Computed values

tetragonal Ga12PdY2 (No. 125) | r2SCAN | calculated bandgap: 0.00 eV
orthorhombic Ni2Sc5 (No. 72) | r2SCAN | calculated bandgap: 0.00 eV
hexagonal ScAgO2 (No. 194) | HSE06 | calculated bandgap: 3.55 eV [experiment: ScAgO2 (R-3m): optical gap = 3.8 eV (powder, diffuse reflectance)]
monoclinic Zn2SrNa2O4 (No. 12) | HSE06 | calculated bandgap: 3.30 eV
monoclinic Pt2CoLa6 (No. 14) | r2SCAN | calculated bandgap: 0.00 eV
tetragonal AlBa3S5 (No. 140) | HSE06 | calculated bandgap: 0.00 eV
Cs2RhOCl5 (Cmcm) | HSE06 | calculated bandgap: 2.62 eV
monoclinic Ni3CoSi4 (No. 6) | r2SCAN | calculated bandgap: 0.00 eV
monoclinic Na2Mn(SeO4)2·2H2O (No. 14) | HSE06 | calculated bandgap: 4.10 eV
Ag2CoMnCl6 (R3) | HSE06 | calculated bandgap: 3.68 eV
tetragonal LaSrSe2 (No. 123) | r2SCAN+rVV10 | calculated bandgap: 0.00 eV
orthorhombic ScAgBaSe3 (No. 63) | HSE06 | calculated bandgap: 1.70 eV
cubic Sr4P2Te (No. 227) | HSE06 | calculated bandgap: 2.09 eV
orthorhombic Ba4La4Cu4O18B3 (No. 25) | HSE06 | calculated bandgap: 0.00 eV
orthorhombic C12H12NaO12Y (No. 20) | HSE06 | calculated bandgap: 3.77 eV
tetragonal Au6CuPd (No. 123) | r2SCAN | calculated bandgap: 0.00 eV